| formula | symmetry | system | theory | remark | calculated band gap [eV] | experiment |
|---|---|---|---|---|---|---|
| Ge2BiSb3Te8 | Pm | sheet, 1 layer | r2SCAN | - | 0.60 | - |
| rhombohedral BiSbTe₃ | R3m, #160 | 2D sheet, number of layers: 2 | PBE0@PBE | - | 1.14 | - |
| fluorite-type lutetium dihydride | - | - | PBE+D3 | - | 0.00 | band gap = 0 eV (a metal, no gap) |
| cubic In₃SbS₄ | I4̄3m, #217 | - | PBE | - | 0.64 | - |
| LiGaO2 | P4/mmm | - | rSCAN | - | 1.83 | LiGaO2 (Pna21): optical gap = 5.6 eV (at an unstated temperature, on a sample made by ion exchange) |
| monoclinic SnGe₂SeTe₂ | Cm, #8 | (010) surface plane, film 10.4 angstroms in thickness | LDA | - | 0.47 | - |
| Pt₂LaGeSi | - | slab cut parallel to the (010) plane, t_film ≈ 11 Å, surface ∥ parent {100}_tet, Sc replacing the outermost La | BLYP | - | 0.00 | - |
| 1T-HfS2 | P-3m1 | sheet, 4 layers | PBE+D3(BJ) | - | 1.06 | bulk HfS2 (P-3m1): band gap = 2.0 eV (indirect) |
| W3O8 | Cmmm | - | PBEsol | - | 0.00 | - |
| orthorhombic ordered Sn₀.₅Ge₀.₅O₂ | Cmmm, #65 | (100) surface plane, film 9.8 angstroms in thickness | PBE0@PBE | - | 2.67 | - |
| tetragonal Na₄H₃F | P4/mmm, #123 | - | HSE06@PBE | - | 5.06 | - |
| hexagonal Mg₂TlCsCl₆ | P6̄m2, #187 | - | PBE0 | - | 6.55 | - |
| rhombohedral ordered In₀.₅Ga₀.₅N | R3̄m, #166 | - | PBEsol | - | 0.52 | In0.5Ga0.5N (alloy, wurtzite, P63mc): band gap = 1.75 eV (film, 295 K, optical absorption) |
| Sc2CSe | R3m | (11-20) surface, 9.5 Å film | PBE0 | - | 2.18 | - |
| CsCl-type MnV | - | (110) surface plane, film 11.9 angstroms in thickness | LDA | doubtful | 0.00 | - |
| wurtzite H₄NF | - | - | HSEsol | - | 7.93 | - |